Crystal	Space group	System	Functional	Remark	Highest-frequency Γ mode without LO–TO splitting [1/cm]	experiment
Ga1 Se1 Te1 Tl1	R3m, #160	-	MACE-MPA-0+D3(BJ) (machine-learned potential)	without LO-TO splitting	230	-
hcp Y	P63/mmc	-	PET-OMat-S (machine-learned potential)	without LO-TO splitting	141	-
Mg3Zn2O5	R-3m	-	rigid-ion Morse (force field)	without LO-TO splitting	722	-
Cu2 Mg1 Se4 Si1	P-3m1, #164	-	MACE-MPA-0 (machine-learned potential)	without LO-TO splitting	326	-
rock-salt titanium carbide	Fm-3m, #225	-	rev-vdW-DF2	without LO-TO splitting	518	-
Ca3HfTi2O9	P-3m1	-	MACE-MPA-0 (machine-learned potential)	without LO-TO splitting	886	-
GeSi5N8	I-4	-	PBEsol	without LO-TO splitting	937	-
Bi2 Cs1 La1 O7	P4/mmm, #123	-	SevenNet-l3i5 (machine-learned potential)	without LO-TO splitting	635	-
α-nickel(II) sulfide	P6_3/mmc, #194	+2% uniaxial strain along [1-100]	SevenNet-l3i5 (machine-learned potential)	without LO-TO splitting	299	unstrained NiS (R3m): highest zone-centre phonon = 370 cm⁻¹ (Raman)
ordered CuGa1.5Al1.5	P-4m2, #115	-	PET-MAD-S 1.6 (machine-learned potential)	without LO-TO splitting	306	-
anatase-type ZrO2	I41/amd	-	SevenNet-0 (machine-learned potential)	without LO-TO splitting	583	ZrO2 (monoclinic, P21/c): highest zone-centre phonon = 757 cm⁻¹ (highest Raman-active mode, Raman spectroscopy)
antifluorite Li2S	Fm-3m	+3.6% biaxial strain in the (110) plane	PBE	without LO-TO splitting	366	unstrained Li2S (Fm-3m): highest zone-centre phonon = 373 cm⁻¹ (powder, Raman spectroscopy)
RbCuMgF4	P4/mmm	-	SevenNet-0 (machine-learned potential)	without LO-TO splitting	519	-
ordered Sn0.25Si0.25Ge0.5	P3m1, #156	+2% biaxial strain in the (0001) plane	PBE	without LO-TO splitting	336	-
ordered Hg0.5Zn0.5Se	P3m1, #156	-2% uniaxial strain along [0001]	Stillinger-Weber (force field)	without LO-TO splitting	320	-
Au	R-3m	-	MACE-MPA-0 (machine-learned potential)	without LO-TO splitting	114	-